Formula & Symmetry & System & measured & Method & Remark & Cell volume per atom [A^3/atom] \\
\hline
MoNbCu3Al3 & P4mm & - & - & r2SCAN+rVV10+SOC & - & 14 \\
W$_3$Nb & No. 25 & - & - & r2SCAN+rVV10+SOC & - & 17 \\
PbTe$_3$ & No. 123 & - & - & DFT-r2SCAN & - & 34 \\
TiNbCu3Al & Amm2 & - & - & BEEF-vdW & - & 15 \\
2H-WSe$_2$ & No. 194 & - & volume = 20.15 Å³/atom (diffraction) & r2SCAN+rVV10 & - & 21 \\
La2CoRhSi6 & Amm2 & - & - & DFT-HSE06 & - & 17 \\
Mo3CP2 & R32 & - & - & DFT (LDA) & - & 13 \\
Ba$_4$AsSe$_2$I & No. 10 & - & - & DFT (LDA) & - & 36 \\
GaAl$_3$Sb$_4$ & No. 215 & - & - & SCAN+rVV10 & - & 29 \\
GeSi$_2$ & No. 164 & at p = 1 GPa & - & DFT-PBEsol & - & 21 \\
CrTe$_2$ & No. 205 & - & - & DFT-HSE06 & doubtful & 27 \\
rocksaline MgMoN$_2$ & - & +2.4% equibiaxial strain in (11$\bar{2}$0) & unstrained MgMoN2 (P63/mmc): volume = 9.68 Å³/atom (298 K, diffraction) & PET-OMat-S (machine-learned potential) & - & 10 \\
Ti$_6$Nb$_2$MoNi$_3$ & No. 65 & - & - & HISS & - & 15 \\
NaGaAs & No. 12 & -1% equibiaxial strain in (001) & - & DFT-r2SCAN & - & 23 \\
Cs2Ca2SbBi & P4mm & - & - & DFT-PBEsol & - & 43 \\
CaPtSiN & P4/nmm & - & - & PET-OMAD-S (machine-learned potential) & - & 16 \\
SrCaS$_2$ & No. 123 & +3% equibiaxial strain in (001) & - & PET-MAD-S 1.6 (machine-learned potential) & - & 27 \\
CsRb$_2$LaI$_6$ & No. 146 & - & - & mBEEF & - & 58 \\
wurtzite BeTe & No. 186 & +1.5% equibiaxial strain in (11$\bar{2}$0) & - & vdW-DF3-opt1 & - & 23 \\
Sr2SnGe2 & P2/m & - & - & DFT-HSE06 & - & 28 \\
FeGa$_2$Se$_4$ & No. 111 & - & - & MACE-MPA-0 (machine-learned potential) & not the ground state & 25 \\
ScInAl$_2$N$_4$ & No. 12 & -1% equibiaxial strain in (001) & - & DFT-PBEsol & - & 10 \\
Si3C & P3m1 & at 10 GPa & - & GFN1-xTB (tight binding) & - & 15 \\
TiRh$_2$Ge$_2$ & No. 139 & +2% equibiaxial strain in (001) & - & DFT-PBEsol & - & 16 \\
α-PbO2-type GeO$_2$ & - & - & GeO2 (P42/mnm): volume = 9.21 Å³/atom (diffraction) & DFT-r2SCAN & - & 9 \\
NbPt$_2$ & No. 139 & - & NbPt2 (Immm): volume = 15.60 Å³/atom (diffraction) & DFT (LDA) & - & 16 \\
NaFe$_2$BiO$_6$ & No. 146 & - & - & DFT-HSE06 & - & 11 \\
SbSO & I4/mmm & +2% uniaxial strain along [110] & - & DFT-HSE06 & - & 18 \\
Sr$_2$GeO$_4$ & No. 70 & - & - & PET-OMat-S (machine-learned potential) & - & 17 \\
Na3LiCu4S4 & C2/m & - & - & DFT-PBEsol & - & 17 \\
L12 Ni3Fe & Pm-3m & - & volume = 11.14 Å³/atom (diffraction) & DFT-r2SCAN & - & 11 \\
Zr4InAl & P-6m2 & - & - & DFT-HSE06 & - & 21 \\